First-principles data

FeAlF5 [Immm], (100) facet, 9.0 Å thick; RPBE (remark: doubtful: it includes the strain energy of another functional's geometry); γ_surf: 0.6 J/m²
SnSSe [P3m1], point defect P(Se) (site 2 of 3), substitution level 1/12; HSE06; calculated largest spacing between adjacent energy levels near the Fermi level: 0.616 eV; net magnetic moment of the simulation cell (spin only): 1 μ_B; maximum local spin moment: 0.210 μ_B [experimental value: SnSSe (alloy, P-3m1): band gap 1.59 eV (nanostructure, diffuse reflectance)]